Calculations on CsMgBr3 [P63/mmc] with HSE06 hybrid DFT yield a net magnetization of 0.00 μB/atom.
Calculations on ordered K0.5Li0.5F [Pna21] with r2SCAN meta-GGA yield a calculated density of 2.50 g/cm³, an E_compound − E_competing phases of 54 meV/atom and an E_coh per atom of 4.04 eV atom⁻¹.
Calculations on PtGeSe [Pca21] with r2SCAN meta-GGA yield a formation energy of -0.62 eV atom⁻¹.
Calculations on KTiNbO5 [P21/m] with r2SCAN meta-GGA yield a formation energy of -2.97 eV atom⁻¹.
With r2SCAN meta-GGA, we obtain for NiBe2Si [I4/mmm] a formation energy of -0.06 eV atom⁻¹.
With DFT (PBE), we obtain for Pd4Ga [I4/m] a shear modulus of 27.3 GPa and a Young's modulus of 77 GPa.
Calculations on Ir2Pt6B [I4/mmm] with DFT (PBE) yield a formation energy of 0.05 eV atom⁻¹.
With r2SCAN+rVV10, we obtain for MgMnSi [P4/nmm] a calculated density of 3.59 g/cm³, an E_compound − E_competing phases of 43 meV/atom, an E_coh per atom of 3.62 eV atom⁻¹ and a Fermi-level density of states of 0.40 per eV per atom.
With r2SCAN+rVV10, we obtain for Np2C [R-3m] (non-spin-polarized) a volume per atom of 15.2 Å³ per atom.
With r2SCAN+U, we obtain for Cs2FeAuF6 [Fm-3m] a max. atomic moment of 4.05 μ_B, a μ_0M_s of 0.00 T and a ferromagnetic stabilization energy relative to the lowest competing magnetic order of -15 meV per magnetic atom.
Calculations on Na2Ag3SbO8 [R-3] with r2SCAN meta-GGA yield a net magnetization of 0.00 μB/atom.
With DFT (PBE), we obtain for CeCoAs [F-43m] a calculated density of 7.81 g/cm³, an E_compound − E_competing phases of 173 meV/atom and an E_coh per atom of 4.90 eV atom⁻¹.
With DFT (PBE), we obtain for NaLu(IO3)4 [P1] a volume per atom of 17.0 Å³ per atom.
With r2SCAN meta-GGA, we obtain for Ti4NiCd [P4/mmm] a formation energy of -0.17 eV atom⁻¹.
With HSE06 hybrid DFT, we obtain for cubic potassium hexahydridosilicate a calculated E_gap of 3.11 eV.
Calculations on InAlO3 [P63/mmc] with r2SCAN meta-GGA yield a calculated density of 5.80 g/cm³, an E_compound − E_competing phases of 32 meV/atom and an E_coh per atom of 5.45 eV atom⁻¹.
With DFT (PBE), we obtain for FeB [I41/amd] a net magnetization of 0.68 μB/atom. In the lab, FeB (Pnma) shows a saturation moment per atom of 0.549 μB (powder, magnetometry).
With DFT (PBE), we obtain for Cs2MnF4 [P21/m] a calculated E_gap of 2.53 eV.
Calculations on LiBi2FeS5 [P2/m] with r2SCAN meta-GGA yield a volume per atom of 24.3 Å³ per atom.
With r2SCAN meta-GGA, we obtain for Li8Sr [Fm-3m] a calculated density of 1.03 g/cm³, an E_coh per atom of 1.54 eV atom⁻¹ and a Fermi-level density of states of 0.486 per eV per atom.
Calculations on MnAgAu [Pnma] (transition: Curie) with PBE force theorem, Monte Carlo yield a Curie temperature T_C from force-theorem exchange parameters of 698 K.
With PBEsol+DMFT at 600 K, we obtain for Mn3Ti3O8 [P2221] a magnetic-ion contribution to the states at the poorer edge of that gap of 82 %.
With r2SCAN meta-GGA, we obtain for Sr2VH2O2 [I4/mmm] a max. atomic moment of 1.89 μ_B, a μ_0M_s of 0.00 T, an absolute spin polarisation at the Fermi level of 0.0 % and a ferromagnetic stabilization energy relative to the lowest competing magnetic order of -148 meV per magnetic atom.
With PBEsol, quasi-harmonic to first order, we obtain for CsLuZn3Te5 [R3m] an average linear thermal expansion coefficient at 300 K (PBEsol) of 11.3 ×10⁻⁶ K⁻¹, a mean linear CTE (300–1000 K, PBEsol) of 11.6 ×10⁻⁶ K⁻¹, an average Grüneisen parameter at 300 K (PBEsol) of 1.03 and a PBEsol temperature derivative of pressure at constant volume at 300 K of 1.33 MPa/K.
With r2SCAN+rVV10, we obtain for CdMn2OSe2 [I-4m2] a volume per atom of 20.1 Å³ per atom.
With HSE06 hybrid DFT, we obtain for TlBiCdF6 [P-6] a calculated E_g (direct) of 4.06 eV, a calculated density of 7.99 g/cm³ and an E_compound − E_competing phases of 54 meV/atom.
Calculations on KAlTiO4 [I-4] with r2SCAN meta-GGA yield a shear modulus of 13 GPa and a Young's modulus of 35 GPa.
With r2SCAN meta-GGA, we obtain for PdGa [Pm-3m] a volume per atom of 14.6 Å³ per atom. As measured, PdGa (P213) has a volume of 14.68 Å³/atom (295 K, diffraction).
With r2SCAN+rVV10, we obtain for LiTlBe2S4 [I-4] a formation energy of -0.97 eV atom⁻¹.
With DFT (PBE), we obtain for TlCaBr3 [Cmcm] a calculated E_g (direct) of 3.85 eV.
Calculations on LiTl2LuF6 [Fm-3m] with HSE06 hybrid DFT yield a calculated E_g (direct) of 5.51 eV.
Calculations on GdYO3 [P3m1] with r2SCAN meta-GGA yield a formation energy of -3.75 eV atom⁻¹.